Simulation summary

La4TaN5 (I4, tetragonal) / r2SCAN meta-GGA / optical reflectivity R at 450 nm 22 % / optical reflectivity R at 550 nm 17 % / optical reflectivity R at 633 nm 14 % / optical reflectivity R at 650 nm 14 %
CaZn6Ge2 (P4/mmm, tetragonal) / r2SCAN meta-GGA / Ca 3d partial density of states at the Fermi level per eV per Ca atom 0.22 / Zn 3d partial density of states at the Fermi level per eV per Zn atom 0.007 / Ge 4s partial density of states at the Fermi level per eV per Ge atom 0.041 / Ge 4p partial density of states at the Fermi level per eV per Ge atom 0.26
PdAuSb2 (P-3m1) / r2SCAN meta-GGA / ΔHf -0.23 eV/atom
Mg2Al3Si2 (C2/m) / r2SCAN meta-GGA / optical absorption per unit volume of a small spherical particle in water between 400 and 700 nm 8.3 μm²/μm³ / optical absorption per unit volume of a small spherical particle in water between 700 and 1350 nm 2.6 μm²/μm³
C11H24N2O4 (P1, triclinic) / r²SCAN+rVV10 / density of states effective mass for electrons 9.6 m_0 / NC (300 K) 7.5e+20 cm⁻³ / energy difference between the first and second conduction bands 0.12 eV / hole effective mass 5.1 m_0 / effective hole mass for density of states calculations 11 m_0 / effective density of states at the valence band edge at 300 K 9.2e+20 cm⁻³
Mn(N2H5)Cl3·2H2O (P2_1/c, monoclinic) / r²SCAN+U+rVV10 / atomic volume 10.9 Å^3/atom [observed: volume = 11.33 Å³/atom (293 K, diffraction)]
SrReO4Cl (C2/m, monoclinic) / r²SCAN+SOC / valence-band spin splitting 0.00 meV / linear-in-k valence-band spin-splitting parameter 0.00 eV Å / spin splitting of the conduction band 0.00 meV / CB spin-splitting coefficient α 0.00 eV Å
Co2Al3 (I4/mmm) / r2SCAN meta-GGA / ε″ (interband, 3 eV) 15 / ε″ (interband, 5 eV) 16
C16H16BrNO5 (P2_1, monoclinic) / r²SCAN+rVV10 / Bader volume averaged over C sites 8.9 Å^3 / Bader volume averaged over H sites 5.9 Å^3 / Bader volume averaged over O sites 15.0 Å^3 / Bader volume averaged over N sites 13.8 Å^3 / Bader volume averaged over Br sites 37.1 Å^3
Rb2CrMoN4 (R3) / r2SCAN meta-GGA / mn* parallel to the (001) plane 0.71 m_0 / electron mass parallel to the c-axis 0.58 m_0
Na3LaNd2S6 (C2/m) / r²SCAN+rVV10 / atomic volume 24.4 Å^3/atom
K4LiPa3Te8 (R-3m, rhombohedral) / r²SCAN+rVV10 / ΔHf -1.20 eV/atom